First-principles data

With QSGW, we obtain for tetragonal Ag<sub>2</sub>InBS<sub>4</sub> (space group I-4) (+1% (001) biaxial strain) a computed electronic band gap of 2.7 eV. Calculations on tetragonal RuNiAgAl<sub>2</sub> (space group I4mm) with optB86b-vdW yield a density of electronic states g(E) within roughly 0.2 eV on either side of the Fermi level of 0.400 states/eV per atom. Calculations on rhombohedral HgMg<sub>3</sub>S<sub>4</sub> (space group R3m) with PET-MAD-S 1.6+D3(BJ) (machine-learned potential) (remark: without LO-TO splitting) yield a highest optical phonon frequency at Γ of 402 cm-1. Calculations on orthorhombic Ti<sub>3</sub>MoW<sub>2</sub>Ge<sub>2</sub>Si (space group Amm2) with r2SCAN yield a mean atomic volume of 15 Å^3/atom. In experiments on unstrained VRh (P4/mmm), the volume is 13.58 Å³/atom (diffraction). Calculations on orthorhombic VRh (space group Cmmm) (uniaxial strain ∥ [001]: +0.8%) with SevenNet-l3i5 (machine-learned potential) yield a mean atomic volume of 14 Å^3/atom. Calculations on tetragonal Zn<sub>2</sub>GeTe<sub>4</sub> (space group I-4) with vdW-DF3-opt2 yield a ΔH<sub>f</sub> of -0.2 eV/atom. With MACE-MPA-0 (machine-learned potential), we obtain for tetragonal VIr ((100) biaxial strain, ε<sub>∥</sub> = +1%, ε<sub>⊥</sub> = 0) (remark: without LO-TO splitting) a highest optical phonon frequency at Γ of 197 cm-1. Calculations on Ca2Co2BSi (space group Immm) with PET-OMAD-S (machine-learned potential) (remark: without LO-TO splitting) yield a highest optical phonon frequency at Γ of 798 cm-1. With PBEsol, we obtain for monoclinic LaBrClI (space group Pm) (+3.38% [100]/[010] shear strain) a strain energy of 2.406 meV per atom and a shear stress of 0.742 GPa. With PBEsol, we obtain for tetragonal Pd<sub>2</sub>NiRu<sub>5</sub> (space group I4/mmm) a density of electronic states g(E) within roughly 0.2 eV on either side of the Fermi level of 1.384 states/eV per atom, a polycrystalline shear modulus in the Voigt-Reuss-Hill approximation of 141.0 GPa, a Young's modulus E in the Hill approximation of 363.7 GPa, an elastic constant C<sub>11</sub> of 436.3 GPa, an elastic constant C<sub>12</sub> of 214.3 GPa and an elastic constant C<sub>13</sub> of 223.5 GPa. With PBEsol, we obtain for Cd2BeZnS3Se (space group Pm) a polycrystalline longitudinal sound velocity of 4.702 km/s, a transverse sound velocity v<sub>t</sub> of the polycrystalline aggregate of 2.364 km/s and a Θ<sub>D</sub> (elastic) of 285.7 K. Calculations on orthorhombic InAl<sub>4</sub>SbAs<sub>4</sub> (space group Imm2) (+1% (001) biaxial strain) with r2SCAN yield a static relative permittivity of 12.